## WSeTe (P1)
rev-vdW-DF2 results
formation energy per atom: -0.25 eV/atom

## SrZrTeO6 (P312, no. 149), under 9 GPa
DFT-r2SCAN results
volume: 13.6 Å³ per atom

## Pb2ZrSnO6 (P4mm)
DFT-PBEsol results
formation energy per atom: -2.03 eV/atom

## W3Ti2Si2C7 (R3m, no. 160), [0001] axis strained uniaxially by -2%
DFT-r2SCAN results
volume: 12.2 Å³ per atom

## ordered Hg0.8Zn0.2S0.8Se0.2 (R3m, no. 160)
DFT-r2SCAN results
remark: doubtful: the gap is so narrow that the bands may be crossed or inverted
theoretical minimum direct band gap: 0.053 eV

## dimolybdenum carbide (Mo2C) (P-31m, no. 162)
GAM results
electronic DOS in a window of about ±0.2 eV centered on the Fermi energy: 0.658 states/eV per atom

## La2TiN2Se2 (I4/mmm, no. 139)
PET-OMat-S+D3(BJ) (machine-learned potential) results
formation energy per atom: -1.89 eV/atom

## wolframite-type indium niobate, -2% (001) biaxial strain
DFT-r2SCAN results
remark: doubtful
conduction-band effective mass: 1.29 mₑ

## ordered Sc0.5Al0.5N (Pca2_1, no. 29)
GLLB-SC results
theoretical minimum direct band gap: 3.693 eV

## Sr2Bi2O2Se3 (C2/m, no. 12), -3% (001) biaxial strain
MACE-MPA-0 (machine-learned potential) results
volume: 24.6 Å³ per atom
expt.: unstrained Sr2Bi2O2Se3 (P21/c): volume 24.33 Å³/atom (295 K, diffraction)

## SrZn2Sb2 (P-3m1), +2.4% uniaxial strain along [1-100]
DFT-r2SCAN results
volume: 27.6 Å³ per atom
expt.: unstrained SrZn2Sb2 (P-3m1): volume 27.06 Å³/atom (diffraction)

## TaNiAgAl (F-43m, no. 216)
SevenNet-0 (machine-learned potential) results
lowest ω_opt(Γ) (< 0 if imaginary): 122.9 cm-1

## LaMnNP (P4/nmm), +3% biaxial strain in the (001) plane, other dimensions held
DFT (LDA) results
theoretical electronic band gap: 0.00 eV

## PtMoO4 (P-1, no. 2)
DFT-r2SCAN results
electronic DOS in a window of about ±0.4 eV centered on the Fermi energy: 0.302 states/eV per atom
ΔE vs. P2/c order: 19.35 meV atom⁻¹

## Nb3Cr2 (P4/mmm, no. 123)
DFT-PBEsol results
volume: 15.0 Å³ per atom

## K2Cu (P6/mmm, no. 191)
DFT-r2SCAN results
formation energy per atom: 0.54 eV/atom

## Mo3S2Se4 (P3m1, no. 156)
PBEsol+SOC results
theoretical minimum direct band gap: 0.611 eV

## CuAl2-type dimolybdenum boride, [001] axis strained uniaxially by -0.5%
DFT (LDA) results
electronic DOS in a window of about ±0.2 eV centered on the Fermi energy: 0.727 states/eV per atom

## Bi4P2Se3 (P-3m1)
MACE-MPA-0+D3(BJ) (machine-learned potential) results
volume: 26.7 Å³ per atom

## calcium silicon nitride (CaSiN2) (P4/nmm, no. 129)
MGGAC results
theoretical minimum direct band gap: 1.615 eV
expt.: CaSiN2 (orthorhombic, Pbca): optical gap 4.16 eV (powder, diffuse reflection spectrum)

## CsBe4As3 (P4/mmm, no. 123), cell parameters taken from CsBe4P3
DFT-HSE06 results
theoretical minimum direct band gap: 1.256 eV

## krypton (Kr) (Im-3m, no. 229)
HSE06+D3 results
theoretical minimum direct band gap: 8.641 eV
expt.: Kr (Fm-3m): band gap 11.59 eV

## Ni2AgCu2 (I4mm, no. 107)
DFT-r2SCAN results
net magnetic moment μ: 0.25 μB/atom

## ordered In0.5Al0.5P0.5As0.5 (P3m1, no. 156), [1-100] axis strained uniaxially by -1.5%
r2SCAN+D3(BJ) results
theoretical electronic band gap: 1.18 eV

## Ti15Al6Bi2As (Fmmm, no. 69)
DFT-PBEsol results
electronic DOS in a window of about ±0.4 eV centered on the Fermi energy: 0.908 states/eV per atom
G_VRH: 66.38 GPa
polycrystalline Young's modulus (Hill): 168.7 GPa
Hill-averaged Poisson ratio: 0.270
longitudinal wave speed cL in a polycrystal: 6.048 km s⁻¹
speed of sound (shear waves, polycrystal): 3.393 km s⁻¹

## ordered AgAl0.5Ga0.5O2 (P2/m, no. 10)
SCAN results
theoretical electronic band gap: 1.42 eV

## Cu2CrI6 (R3, no. 146)
r2SCAN+rVV10 results
volume: 32.1 Å³ per atom

## C2H6S2 (P212121)
r2SCAN+D3(BJ) results
volume: 11.2 Å³ per atom

## C8H18N2O4 (C2/m, no. 12)
vdW-DF results
theoretical minimum direct band gap: 5.050 eV

## lutetium niobate (LuNbO4) (P2/c, no. 13)
MACE-MPA-0 (machine-learned potential) results
volume: 12.1 Å³ per atom

## In4Hf2WO12 (P1)
SCAN results
remark: doubtful: it includes the strain energy of another functional's geometry
formation energy per atom: -2.42 eV/atom

## Sn2NbSe3Te3 (P3m1, no. 156)
r2SCAN+rVV10 results
D_calc: 6.292 g/cm^3
avg. NN distance rNN: 2.782 Å
lattice constant a: 3.848 Å
unit-cell parameter c: 19.56 Å
mean distance d_avg of the 6 nearest atoms from the Sn site: 2.812 Å